1. Y3As2P (Immm): GGA-PBEsol volume 23.2 Å³/atom
2. CaCdSn2O6 (R3): MACE-MPA-0+D3(BJ) (machine-learned potential) volume 13.4 Å³/atom
3. rock-salt strontium selenide (Fm-3m): SevenNet-l3i5+D3(BJ) (machine-learned potential) volume 30.1 Å³/atom; vs experimental value: volume = 30.23 Å³/atom (diffraction)
4. VMoN2 (P-6m2): PET-OMAD-S (machine-learned potential) volume 9.1 Å³/atom
5. AgAu (P4/mmm): GGA-PBEsol volume 16.7 Å³/atom
6. Pt (platinum): MEAM (force field) volume 15.0 Å³/atom; vs experimental value: volume = 15.09 Å³/atom (diffraction)
7. NiSi (nickel monosilicide) (Pmmn): MACE-MPA-0 (machine-learned potential) (remark: doubtful: it relaxed to a cell whose proportions differ from the given one's by over 8%) volume 11.5 Å³/atom; vs experimental value: NiSi (Pnma): volume = 12.15 Å³/atom (diffraction)
8. GeSn4SiN8 (Pm): GGA-PBEsol volume 14.7 Å³/atom
9. Hf2ZrS4Se2 (Cm): PET-OMat-S+D3(BJ) (machine-learned potential) volume 22.6 Å³/atom
10. Mn2FeCo (Immm): GGA-PBEsol volume 10.7 Å³/atom
11. Ga3Al3AsP5 (Cm): GGA-PBEsol volume 20.7 Å³/atom
12. VCo3N (Pm-3m): GGA-PBEsol volume 10.1 Å³/atom
13. MnP-type tungsten phosphide: PET-OMat-S (machine-learned potential) volume 14.7 Å³/atom; vs experimental value: volume = 14.39 Å³/atom (diffraction)
14. Ge2SnSiO8 (P1): SevenNet-l3i5 (machine-learned potential) volume 18.9 Å³/atom
15. HfTa2NbC4 (C2/m): GGA-PBEsol volume 11.2 Å³/atom
16. CsCl-type cesium bromide: MACE-MPA-0+D3(BJ) (machine-learned potential) volume 39.9 Å³/atom